## NbWReS<sub>6</sub>, sheet, -1% in-plane uniaxial strain perpendicular to the shortest lattice vector
HSE06@PBE results
remark: doubtful: the step to a band edge, which was taken from another method's bands, may not hold here
calculated band gap: 1.89 eV

## β-sodium borohydride (space group P4<sub>2</sub>/nmc, no. 137), initially P-421c
DFT (LDA) results
calculated band gap: 5.74 eV

## LuBiAl<sub>2</sub>O<sub>6</sub> (space group Fm-3m, no. 225)
HSE06@PBE results
calculated band gap: 4.00 eV

## BiSbS<sub>3</sub>, sheet, -0.75% in-plane uniaxial strain perpendicular to the shortest lattice vector
DFT-PBEsol results
calculated band gap: 0.79 eV

## ZrSnSe2Te2, sheet, -1.5% biaxial strain in its plane
DFT-PBEsol results
calculated band gap: 0.00 eV

## K<sub>2</sub>BiCPO<sub>7</sub> (space group P2<sub>1</sub>/m, no. 11), +4.5% axial strain in the [100] direction
optB88-vdW results
calculated band gap: 3.97 eV

## Ir<sub>4</sub>GeSi (space group P-6m2, no. 187)
AM05 results
calculated band gap: 0.00 eV

## Pb3SnTi2O9 (space group P4mm)
PBEsol+U results
calculated band gap: 0.96 eV

## GeBiSbS<sub>4</sub>, sheet
rev-vdW-DF2 results
remark: doubtful: the gap is so narrow that the bands may be crossed or inverted
calculated band gap: 0.05 eV

## Ge<sub>8</sub>SSe<sub>4</sub>Te<sub>3</sub> (space group Pm, no. 6), +4.5% axial strain in the [010] direction
rVV10 results
calculated band gap: 0.62 eV

## K<sub>2</sub>Hg<sub>3</sub>Ge<sub>2</sub>S<sub>8</sub> (space group C2, no. 5)
PBE+D3(BJ) results
calculated band gap: 1.58 eV
experiment: band gap 2.7 eV (monoclinic)

## NaAgO (space group I4/mmm, no. 139), initially I4/mmm
DFT-PBE results
calculated band gap: 1.35 eV

## lanarkite (Pb<sub>2</sub>SO<sub>5</sub>)
SCAN results
calculated band gap: 3.39 eV

## YInAlN<sub>3</sub> (space group C2/m, no. 12)
HSE06@PBE results
calculated band gap: 2.59 eV

## TiSi<sub>2</sub>O<sub>6</sub> (space group C2, no. 5)
r²SCAN0 results
calculated band gap: 7.28 eV

## SnGe2O6 (space group C2), C2 order with 67% unlike pairs
DFT-HSE06 results
calculated band gap: 4.49 eV

## BaSr<sub>2</sub>TiWO<sub>8</sub> (space group R3m, no. 160)
DFT-HSE06 results
calculated band gap: 4.86 eV

## VFe2Al (space group Fm-3m)
WC results
calculated band gap: 0.00 eV

## LaRe<sub>2</sub>SiC (space group Cmcm, no. 63)
rSCAN results
calculated band gap: 0.00 eV

## HfTiSn<sub>2</sub>O<sub>8</sub> (space group I-42m, no. 121)
HSEsol results
calculated band gap: 3.75 eV

## calcium chloride (space group Pnnm, no. 58), using the CaBr<sub>2</sub> cell parameters
PBE0 results
calculated band gap: 7.27 eV
experiment: unstrained CaCl2 (Pnnm): band gap 10.5 eV (single crystal, XPS and quantum yield)

## γ-indium monoselenide (space group R3m, no. 160)
DFT-HSE06 results
calculated band gap: 1.01 eV
experiment: band gap 1.32 eV (rhombohedral, indirect)

## MgZnO<sub>2</sub> (space group R-3m, no. 166)
DFT (LDA) results
calculated band gap: 2.93 eV
experiment: Mg0.5Zn0.5O (alloy): band gap 4.5 eV (film)

## BaPbHf<sub>2</sub>O<sub>6</sub> (space group P4/mmm, no. 123), (001)-plane biaxial strain: -1.6%
HSE06@PBE results
calculated band gap: 4.84 eV

## palladium silicide (space group P6<sub>3</sub>/mmc, no. 194), under 20 GPa pressure
AM05 results
calculated band gap: 0.00 eV
experiment: Pd2Si (P-62m) at ambient pressure: band gap 0 eV (a metal, no gap)

## CsRbZrCl6 (space group F-43m), -1.6% uniaxial strain along [110]
DFT-PBE results
calculated band gap: 3.64 eV

## CoNi6Al (space group P4/mmm)
DFT-PBEsol results
calculated band gap: 0.00 eV

## alpha2-Ti<sub>3</sub>Ga, +0.75% axial strain in the [11-20] direction
HSEsol results
calculated band gap: 0.00 eV

## MgIn<sub>2</sub>SnO<sub>6</sub> (space group P-6m2, no. 187)
DFT-PBE results
calculated band gap: 0.00 eV

## VTaO4 (space group Cmc21), at 10 GPa
DFT-PBEsol results
remark: doubtful: the gap is so narrow that the bands may be crossed or inverted
calculated band gap: 0.02 eV

## cubic lead hafnate, under 4 GPa pressure
HSE06@PBE results
calculated band gap: 3.52 eV
experiment: PbHfO3 (perovskite, Pbam) at ambient pressure: band gap 3.4 eV (optical measurement)

## argutite (germanium dioxide), under 15 GPa pressure
GW (G0W0 from PBE) results
calculated band gap: 4.21 eV
experiment: GeO2 (rutile, P42/mnm) at ambient pressure: band gap 4.68 eV (10 K, optical absorption)